- ordered Cd0.5Zn0.5Se0.5Te0.5 (I212121, #24), at 4 GPa: HSE06 unit-cell edge length a 6.023 angstrom, lattice parameter b 6.036 angstrom, cell length c 11.84 angstrom, density 5.929 g/cm^3, mean NN distance 2.524 angstrom, minimum first-shell coordination distance d_min of Cd 2.633 angstrom
- Na (Im-3m), -2.25% biaxial strain in the (111) plane: r2SCAN unit-cell edge length a 4.186 angstrom, mean NN distance 3.593 angstrom, minimum first-shell coordination distance d_min of Na 3.593 angstrom [experimental value: unstrained Na (bcc, Im-3m): a = 4.289 Å (293 K)]
- F (I4/m, #87), at 0.5 GPa: r2SCAN+D3(BJ) (remark: doubtful) unit-cell edge length a 8.904 angstrom, cell length c 2.967 angstrom, mean NN distance 1.400 angstrom, minimum first-shell coordination distance d_min of F 1.400 angstrom, d_max from F to its first coordination shell 1.400 angstrom, ΔV/V0 -6.964 %
- Mg2 Nb1 O6 Sc1 (R3, #146): r2SCAN unit-cell edge length a 5.202 angstrom, cell length c 14.05 angstrom, density 4.275 g/cm^3, mean NN distance 1.987 angstrom
- wurtz-kesterite Cu2ZnSiS4, -2% uniaxial strain along [100]: r2SCAN unit-cell edge length a 5.990 angstrom, lattice parameter b 6.402 angstrom, cell length c 9.525 angstrom, density 4.077 g/cm^3, mean NN distance 2.193 angstrom, minimum first-shell coordination distance d_min of Zn 2.310 angstrom [experimental value: Cu2ZnSiS4 (Pc): a = 6.134 Å (synchrotron powder X-ray diffraction, on the paper's own axes); unstrained Cu2ZnSiS4 (orthorhombic wurtz-stannite, Pmn21): density = 3.94 g/cm³ (observed)]
- Ba1 N2 Zr1 (P4/nmm, #129), at 4 GPa: r2SCAN unit-cell edge length a 4.133 angstrom, cell length c 8.258 angstrom, density 6.039 g/cm^3, mean NN distance 2.207 angstrom, minimum first-shell coordination distance d_min of N 1.979 angstrom, d_max from N to its first coordination shell 2.192 angstrom [experimental value: Ba1 N2 Zr1 (P4/nmm) at ambient pressure: a = 4.161, c = 8.392 Å (powder, diffraction)]
- ordered Mg0.125Zn0.875S0.625Se0.375 (P3m1, #156): r2SCAN unit-cell edge length a 3.900 angstrom, cell length c 25.63 angstrom, density 4.323 g/cm^3, mean NN distance 2.367 angstrom
- I4 In1 Y1 (C2/m, #12): r2SCAN+rVV10 unit-cell edge length a 15.65 angstrom, lattice parameter b 4.428 angstrom, cell length c 8.503 angstrom, density 4.622 g/cm^3, mean NN distance 3.070 angstrom, mean separation ⟨d⟩ between indium and its 6 closest neighbors 3.407 angstrom
- Fe2Co (I4/mmm): r2SCAN unit-cell edge length a 2.831 angstrom, cell length c 8.617 angstrom, density 8.204 g/cm^3, mean NN distance 2.447 angstrom, minimum first-shell coordination distance d_min of Co 2.447 angstrom, d_max from Co to its first coordination shell 2.447 angstrom
- Au1 Ni2 Sn2 (P3m1, #156): r2SCAN unit-cell edge length a 4.288 angstrom, cell length c 5.311 angstrom, density 10.84 g/cm^3, mean NN distance 2.579 angstrom, minimum first-shell coordination distance d_min of Ni 2.501 angstrom, d_max from Ni to its first coordination shell 2.828 angstrom
- Al1 B1 N2 (Pmn21, #31): r2SCAN unit-cell edge length a 2.830 angstrom, lattice parameter b 5.016 angstrom, cell length c 4.518 angstrom, density 3.408 g/cm^3, mean NN distance 1.636 angstrom
- AsSBr (P-1), at 4 GPa: rVV10 unit-cell edge length a 3.675 angstrom, lattice parameter b 6.363 angstrom, cell length c 6.807 angstrom, density 4.490 g/cm^3, mean NN distance 2.576 angstrom, minimum first-shell coordination distance d_min of As 2.439 angstrom
- SiC (Imm2), +1.5% biaxial strain in the (001) plane: r2SCAN unit-cell edge length a 3.114 angstrom, lattice parameter b 5.720 angstrom, cell length c 5.186 angstrom, density 2.883 g/cm^3, mean NN distance 1.771 angstrom, minimum first-shell coordination distance d_min of Si 1.899 angstrom [experimental value: unstrained SiC (hexagonal, P63mc): density = 3.16 g/cm³]
- La2CaAl (P4/mmm): r2SCAN (remark: doubtful: two programs disagree under PBEsol) unit-cell edge length a 3.699 angstrom, cell length c 10.19 angstrom
- Ca2HfZrSbP3 (Pm), at 4 GPa: r2SCAN unit-cell edge length a 6.723 angstrom, lattice parameter b 3.855 angstrom, cell length c 7.071 angstrom, density 5.391 g/cm^3, mean NN distance 2.695 angstrom, minimum first-shell coordination distance d_min of Hf 2.585 angstrom
- InGa4P2Sb3 (R3m), at 1 GPa: r2SCAN unit-cell edge length a 4.190 angstrom, cell length c 51.35 angstrom, density 5.238 g/cm^3, mean NN distance 2.486 angstrom, minimum first-shell coordination distance d_min of In 2.560 angstrom, d_max from In to its first coordination shell 2.818 angstrom
- ordered Sn0.4Ge0.6S0.4Se0.6 (R3m, #160), -0.75% uniaxial strain along [0001]: r2SCAN unit-cell edge length a 3.958 angstrom, cell length c 54.09 angstrom, density 5.135 g/cm^3, mean NN distance 2.663 angstrom, minimum first-shell coordination distance d_min of Sn 2.685 angstrom, d_max from Sn to its first coordination shell 3.367 angstrom
- ZrNi6Al (P4/mmm): r2SCAN unit-cell edge length a 3.663 angstrom, cell length c 7.072 angstrom, density 8.230 g/cm^3, mean NN distance 2.499 angstrom, minimum first-shell coordination distance d_min of Ni 2.469 angstrom, d_max from Ni to its first coordination shell 2.625 angstrom
- Al1 Cu1 Pt2 (I4/mmm, #139): r2SCAN unit-cell edge length a 4.006 angstrom, cell length c 6.858 angstrom, density 14.51 g/cm^3, mean NN distance 2.637 angstrom
- Al1 Ba1 Pd2 (P63/mmc, #194): r2SCAN unit-cell edge length a 4.400 angstrom, cell length c 11.39 angstrom, density 6.561 g/cm^3, mean NN distance 2.784 angstrom
- Al2 In1 N1 P2 (Imm2, #44), -1.5% biaxial strain in the (001) plane: r2SCAN unit-cell edge length a 3.713 angstrom, lattice parameter b 10.89 angstrom, cell length c 5.343 angstrom, density 3.761 g/cm^3, mean NN distance 2.090 angstrom, minimum first-shell coordination distance d_min of P 2.342 angstrom
- B4 Ga3 P7 (I-4m2, #119), at 6 GPa: HSE06 unit-cell edge length a 3.385 angstrom, cell length c 35.09 angstrom, density 3.875 g/cm^3, mean NN distance 2.056 angstrom, minimum first-shell coordination distance d_min of P 1.999 angstrom, d_max from P to its first coordination shell 2.261 angstrom
- Hg1 P2 (P63/mmc, #194), at 4 GPa: rVV10 unit-cell edge length a 3.286 angstrom, cell length c 13.48 angstrom, density 6.916 g/cm^3, mean NN distance 2.604 angstrom, minimum first-shell coordination distance d_min of P 2.262 angstrom, d_max from P to its first coordination shell 2.262 angstrom
- tI16-B2CO, at 5 GPa: r2SCAN unit-cell edge length a 3.686 angstrom, cell length c 7.431 angstrom, density 3.264 g/cm^3, mean NN distance 1.580 angstrom